Simulation summary

Within DFT-r2SCAN, a sheet of NbSnS4 is found to have a work function of 5.77 eV.
rhombohedral MgNiO2 in R-3m was studied in DFT-PBE (remark: doubtful), where its calculated maximum bandgap in the neighbourhood of the Fermi energy equals 1.205 eV and its calculated E_gap (HOMO-LUMO) equals 1.205 eV.
Within DFT (LDA), a (10-10)-oriented wurtzite ZnS surface in P6_3mc (9.8 Å thin film) is found to have a calculated min. direct gap of 2.165 eV. Experimentally, bulk ZnS (2H, P63mc) has a band gap of 3.91 eV (2 K, gap at Gamma).
tetragonal HfTiO4 in I4_1md was studied in DFT-PBE, where its formation energy equals -3.27 eV atom⁻¹. In the lab, HfTiO4 (orthorhombic alpha-PbO2 type, disordered, Pbcn) shows a formation enthalpy of -2034 kJ/mol (powder, 298 K, oxide-melt solution calorimetry with tabulated oxide enthalpies).